{"formula": "CdZnV2O7", "sg": "No. 5", "xc": "PBE", "calculated smallest direct gap [eV]": 2.431}
{"formula": "anti-CdCl2-type dicesium oxide", "sg": "No. 166", "case": "under biaxial strain of -3.6% in the (0001) plane", "xc": "HSE06@PBE", "calculated smallest direct gap [eV]": 3.011, "experiment": "unstrained Cs2O (R-3m): smallest direct gap 2.2 eV (powder, 4.2 K, optical absorption)"}
{"formula": "H4NF", "sg": "P63mc", "case": "+1% biaxial strain in the (0001) plane", "xc": "GW (G0W0 from PBE)", "calculated smallest direct gap [eV]": 10.04}
{"formula": "InTaN2O", "sg": "No. 12", "case": "under an applied pressure of 6 GPa", "xc": "PBEsol", "calculated smallest direct gap [eV]": 0.613}
{"formula": "ordered GaSe0.625S0.375", "sg": "No. 156", "xc": "LDA", "calculated smallest direct gap [eV]": 0.737}
{"formula": "Pb3SnTi2O9", "sg": "No. 25", "case": "under biaxial strain of +1.2% in the (010) plane", "xc": "PBE", "calculated smallest direct gap [eV]": 1.893}
{"formula": "LaBi2AlO6", "sg": "No. 146", "case": "under an applied pressure of 7.5 GPa", "xc": "PBE+D3(BJ)", "calculated smallest direct gap [eV]": 2.744}
{"formula": "wurtzite magnesium telluride", "sg": "No. 186", "case": "under an applied pressure of 2 GPa", "xc": "HSE06@PBE", "calculated smallest direct gap [eV]": 3.539, "experiment": "MgTe (β, wurtzite, P63mc) at ambient pressure: band gap 3.49 eV (direct)"}
{"formula": "nitratine (NaNO3)", "sg": "R-3c", "case": "at 8 GPa", "xc": "GW (G0W0 from PBEsol)", "calculated smallest direct gap [eV]": 7.359}
{"formula": "rhombohedral LaAlO3", "sg": "R-3c", "xc": "HSE06+D3(BJ)", "calculated smallest direct gap [eV]": 5.586, "experiment": "band gap 5.6 eV (perovskite)"}
{"formula": "Bi2MgSnO6", "sg": "No. 123", "xc": "PBEsol+D3(BJ)", "calculated smallest direct gap [eV]": 1.174}
{"formula": "rubidium bromide", "sg": "No. 225", "case": "fixed RbCl cell", "xc": "HSE06", "calculated smallest direct gap [eV]": 5.811, "experiment": "unstrained RbBr (Fm-3m): band gap 7.7 eV (single crystal)"}
{"formula": "InAlAsSb", "sg": "P3m1", "case": "on the lattice of GaAlAsSb", "xc": "HSEsol", "calculated smallest direct gap [eV]": 1.015}
{"formula": "cubic diamond (carbon)", "xc": "PBE", "calculated smallest direct gap [eV]": 5.664, "experiment": "smallest direct gap 7.02 eV (diamond, single crystal, 295 K, reflectance)"}
{"formula": "tetragonal perovskite barium metatitanate", "xc": "GW (G0W0 from PBE)", "calculated smallest direct gap [eV]": 3.669, "experiment": "smallest direct gap 3.05 eV (tetragonal, single crystal, 298 K, from k^2 extrapolation, optical absorption edge)"}
{"formula": "ordered SnS1.25Se0.75", "case": "nanosheet", "xc": "PBEsol", "calculated smallest direct gap [eV]": 0.965}
{"formula": "MgTiNi2Bi2", "sg": "R3m", "case": "+2% biaxial strain in the (0001) plane", "xc": "LDA", "remark": "doubtful: the gap is so narrow that the bands may be crossed or inverted", "calculated smallest direct gap [eV]": 0.344}
{"formula": "zinc monoxide", "sg": "No. 216", "case": "under biaxial strain of +1% in the (111) plane", "xc": "GW (G0W0 from PBE)", "calculated smallest direct gap [eV]": 1.601, "experiment": "unstrained ZnO (zinc blende, F-43m): band gap 3.27 eV"}
{"formula": "ordered ZnS0.75Se0.25", "sg": "No. 156", "xc": "GW (G0W0 from PBEsol)", "calculated smallest direct gap [eV]": 2.674}
{"formula": "K2Na2OI2", "sg": "No. 139", "case": "under biaxial strain of +1.2% in the (001) plane", "xc": "HSE06@PBE", "calculated smallest direct gap [eV]": 2.982}
{"formula": "Ba2HfPbO6", "sg": "No. 123", "xc": "HSEsol", "calculated smallest direct gap [eV]": 1.696}
{"formula": "ordered AlAs0.25Sb0.75", "sg": "No. 160", "case": "under biaxial strain of +2% in the (0001) plane", "xc": "PBEsol", "calculated smallest direct gap [eV]": 0.337}
{"formula": "cubic GeTiO3", "xc": "GW (G0W0 from PBEsol)", "calculated smallest direct gap [eV]": 3.386}
{"formula": "rhombohedral aluminium trifluoride", "xc": "LDA", "calculated smallest direct gap [eV]": 7.202, "experiment": "band gap 11.0 eV (approximate value)"}
{"formula": "LiBiTeO6", "sg": "No. 74", "case": "under biaxial strain of +1.5% in the (001) plane", "xc": "rev-vdW-DF2", "calculated smallest direct gap [eV]": 0.373}
{"formula": "ordered Ga0.6Al0.4As0.2Sb0.8", "sg": "No. 44", "xc": "PW91", "calculated smallest direct gap [eV]": 0.417}
{"formula": "1T-stannic selenide", "sg": "No. 164", "xc": "HSEsol", "calculated smallest direct gap [eV]": 1.465, "experiment": "smallest direct gap 1.62 eV (CdI2 type, single crystal, 300 K, forbidden direct transitions, optical absorption edge)"}
{"formula": "Bi2WO6", "sg": "Aea2", "case": "+0.8% uniaxial strain along [001]", "xc": "HSE06@PBE", "calculated smallest direct gap [eV]": 3.445}
{"formula": "vacancy-ordered double perovskite cesium hexabromoplatinate(IV)", "xc": "PBEsol", "calculated smallest direct gap [eV]": 1.282, "experiment": "optical gap 1.88 eV (powder)"}
{"formula": "hafnium(IV) oxide", "sg": "No. 29", "case": "+3% [100] uniaxial strain", "xc": "HSE06@PBE", "calculated smallest direct gap [eV]": 6.528, "experiment": "unstrained HfO2 (phase not stated): smallest direct gap 5.9 eV"}
{"formula": "CsAuSe", "sg": "No. 63", "xc": "PBE0", "calculated smallest direct gap [eV]": 3.245}
{"formula": "SrZrO3", "sg": "R3m", "xc": "GW (G0W0 from LDA)", "calculated smallest direct gap [eV]": 5.798}